DFT results

lithium metathioborate (#122) by PET-OMAD-S (machine-learned potential) -> V/N 14 Å^3/atom
GaAlAsSb (#160), (0001) biaxial strain, ε = +2.4% by DFT (PBEsol) -> V/N 27 Å^3/atom
B2 MnZn (#221) by DFT (PBE) (remark: not the ground state) -> density of states within about 0.2 eV of the Fermi energy 0.546 states/eV per atom, average Fermi velocity 2.915 10⁵ m/s, spin polarisation of the electronic states near the Fermi level -7.64 %, C11 95.57 GPa, C12 106.7 GPa, C44 106.6 GPa
zinc-blende GaAs (F-43m) by DFT (PBEsol) -> V/N 23 Å^3/atom; vs experimental value: volume = 22.59 Å³/atom (diffraction)
ScInN2 (#166), uniaxial strain ε = -4.5% along [0001] by r2SCAN meta-GGA -> V/N 12 Å^3/atom
sodium iron trifluoride (#63), alternating spin-up and spin-down (001) planes by DFT (PBEsol) -> magnetic moment 0.0 Bohr magnetons per atom
hexagonal diamond elemental silicon, uniaxial strain ε = +0.5% along [1-100] by DFT (PBEsol) -> average lateral strain -0.098 %
1T-niobium(IV) telluride (#164) by vdW-DF-C09 -> V/N 26 Å^3/atom; vs experimental value: NbTe2 (C2/m): volume = 26.20 Å³/atom (diffraction)